Simulation summary

Q: What does PET-OMat-S (machine-learned potential) give for FeN (iron mononitride) in I4/mmm, No. 139?
A: The modulus of rigidity (Hill average) is 116.9 GPa, the E_Hill is 297.1 GPa, the ν (Hill average) is 0.271, the polycrystalline longitudinal elastic wave velocity v_l is 7.258 km s⁻¹, the aggregate shear-wave velocity V_S is 4.067 km s⁻¹ and the θ_D from the mean sound velocity is 668.1 K.

Q: What does LC-ωPBE give for β-Zn2P2O7 in C2/m?
A: The calculated minimum direct band gap is 12.30 eV and the median ħω of optical transitions is 20.41 eV.

Task: estimate the SCAN+rVV10 result for PdZn in Pmmn, No. 59.
Answer: cell volume per atom 14.0 Å³/atom
When PdZn (P4/mmm) is measured, the volume is 14.06 Å³/atom (diffraction).

Task: estimate the GW (G₀W₀@HSE06) result for CuAu-ordered copper indium sulfide in P-4m2, No. 115 (+1.6% biaxial strain in the (001) plane, other dimensions held).
Answer: strong-absorption edge at α = 10 × 10⁴ cm⁻¹ 2.231 eV, R(589 nm) 23.75 %, 589 nm refractive index 2.834, extinction coefficient at 589 nm 0.411, 193 nm refractive index 2.531 and extinction coefficient at 193 nm 1.546
Experiment gives unstrained CuInS2 (chalcopyrite, I-42d) a refractive index of 2.6.

Q: What does PET-OMAD-S (machine-learned potential) give for BaPdSiGe2 in I4mm, No. 107?
A: The lowest optical phonon frequency at Γ (imaginary shown as negative) is 103.3 cm^-1.

Q: What does HSE06 hybrid DFT give for MgV2B6 in P6/mmm?
A: The density of electronic states g(E) within roughly 0.2 eV on either side of the Fermi level is 0.196 states/eV per atom.

Task: estimate the r²SCAN-L result for RhPdIn2 in Fm-3m, No. 225.
Answer: density of electronic states g(E) within roughly 0.2 eV on either side of the Fermi level 0.527 states/eV per atom, average band velocity magnitude at E_F 6.622 10⁵ m/s and E − E(P4/mmm, form 1) 3.70 meV atom⁻¹

Q: What does HISS give for wurtzite ZnSe in P63mc (-2.25% uniaxial strain along [1-100], other dimensions held)?
A: The electron effective mass m* is 0.15 m0.
In experiments on unstrained ZnSe (F-43m), the electron mass is 0.16 m_e (298 K, density-of-states).

Q: What does DFT (PBEsol) give for WNi4Al3 in I4/mmm, No. 139 (-1% uniaxial strain along [001])?
A: The density of electronic states g(E) within roughly 0.2 eV on either side of the Fermi level is 0.503 states/eV per atom, the energy difference ΔE with respect to the unstrained lattice is 0.431 meV atom⁻¹ and the σ_uniaxial (tensile > 0) is -1.391 GPa.

Q: What does r2SCAN meta-GGA give for ordered Mg0.4Zn0.6O in Imm2, No. 44 (remark: doubtful)?
A: The hole eff. mass (directional harmonic avg.) is 0.917 m0.

Task: estimate the DFT (PBEsol) result for FePtPdNi in I-4m2, No. 119.
Answer: lattice parameter along the a axis 3.795 Å, length of lattice vector c 7.220 Å, crystal density 13.28 g cm⁻³ and mean nearest-neighbour (NN) spacing 2.619 Å

Q: What does DFT (PBEsol) give for Ag3AsS4 (silver thioarsenate) in Pmn21, No. 31 (+2.25% shear strain between [100] and [010])?
A: The energy difference ΔE with respect to the unstrained lattice is 0.460 meV atom⁻¹ and the stress in shear is 0.302 GPa.

Task: estimate the mBEEF result for K2VBr6 in Fm-3m, No. 225 (spins alternating (111) planes) (remark: doubtful: it includes the strain energy of another functional's geometry).
Answer: energy relative to the ferromagnetically initialized configuration -75.67 meV per V atom

Q: What does r2SCAN meta-GGA give for Ca2Ni6SnC in R-3m, No. 166 (+2.4% biaxial strain in the (0001) plane)?
A: The energy difference ΔE with respect to the unstrained lattice is 8.101 meV atom⁻¹ and the mean in-plane stress (negative in compression) is 3.335 GPa.

Q: What does r2SCAN meta-GGA give for Co3CuSe4S4 in C2/m (+3% shear strain between [010] and [100])?
A: The mean nearest-neighbour (NN) spacing is 2.276 Å, the distance from copper to the closest atom in its first coordination shell is 2.260 Å and the maximum first-shell Cu–neighbour separation r_max is 2.261 Å.

Task: estimate the rVV10 result for C4H10F4SiS2 in P21/c, No. 14.
Answer: cell volume per atom 10.0 Å³/atom